{"compound": "Ga2AlAsTe3", "space_group": "Cm", "method": "PBEsol", "volume [Å^3/atom]": 28.0}
{"compound": "2H-carborundum", "space_group": "P63mc", "method": "r2SCAN+D4", "lowest zone-center optical phonon frequency (negative if imaginary) [cm^-1]": 270.6, "average high-frequency dielectric constant": 6.569, "orientationally averaged refractive index in the long-wavelength limit": 2.563, "linear birefringence (e-ray index minus o-ray index)": 0.066, "observed": "electronic permittivity = 6.51 (in the basal plane, long-wavelength limit of Cauchy fit to measured indices), refractive index = 2.6686 (2H, at 500 nm); SiC (hexagonal (synthetic moissanite), P63mc): size of the birefringence = 0.043 (single crystal, at 589 nm)"}